DFT-r2SCAN run on Ca3MgTe4 in Cmmm finished: volume = 31.0 Å³ per atom
DFT-r2SCAN run on Ti3PbC in Cmcm finished: volume = 16.0 Å³ per atom
DFT-r2SCAN run on Sr2PbO4 in Pbam finished: volume = 15.7 Å³ per atom [experiment: volume = 15.47 Å³/atom (diffraction)]
DFT-r2SCAN run on Ba3PdSb2 in Pnma finished: volume = 36.7 Å³ per atom